1. NiPt (P-6m2): DFT-PBE density of states within about 0.2 eV of the Fermi level 1.774 states/eV per atom, mean Fermi velocity 2.457 10⁵ m/s, spin polarisation near the Fermi level -75.32 %, largest spin moment on one atom 0.812 μB [measured: Ni0.5Pt0.5 (alloy, Fm-3m): ordered moment 0.28 μB (for Ni, magnetic diffuse neutron scattering)]
2. (001) FeB-type hafnium monosilicide surface, 10.4 Å thin film: DFT-PBE density of states within about 0.2 eV of the Fermi level 0.626 states/eV per atom
3. InSb, (100) film, about 14 Å thick: WC density of states within about 0.2 eV of the Fermi level 0.481 states/eV per atom
4. (100) titanium monosilicide surface (Cmmm, no. 65), 7.3 Å thin film: DFT (r2SCAN) density of states within about 0.2 eV of the Fermi level 0.627 states/eV per atom
5. NiCoIrSi₆ (P3m1, no. 156): DFT-PBEsol density of states within about 0.2 eV of the Fermi level 0.239 states/eV per atom
6. (10-10) anti-CdI2-type dititanium oxide surface (P-3m1, no. 164), 10.3 Å thin film: DFT-PBE density of states within about 0.2 eV of the Fermi level 1.248 states/eV per atom
7. dicalcium nitride, thin (11-20)-oriented layer, about 9 Å thick, with barium in place of the outermost calcium: DFT-PBE density of states within about 0.2 eV of the Fermi level 0.362 states/eV per atom
8. PtSnSe₄ (C2/m, no. 12): DFT-PBE density of states within about 0.2 eV of the Fermi level 0.114 states/eV per atom
9. Fe2Co, (001) film, about 12 Å thick ({110} on the underlying cubic axes), with Mo for the outermost Fe: DFT-PBEsol density of states within about 0.2 eV of the Fermi level 1.157 states/eV per atom, spin polarisation near the Fermi level -41.13 %, largest spin moment on one atom 2.533 μB
10. (001) molybdenum surface, 6.3 Å thin film: WC density of states within about 0.2 eV of the Fermi level 1.409 states/eV per atom
11. WGeSi (I4mm, no. 107): optB86b-vdW density of states within about 0.2 eV of the Fermi level 0.168 states/eV per atom, mean Fermi velocity 4.789 10⁵ m/s
12. RhPd, (110) film, about 8 Å thick ({100} on the underlying cubic axes): WC density of states within about 0.2 eV of the Fermi level 1.749 states/eV per atom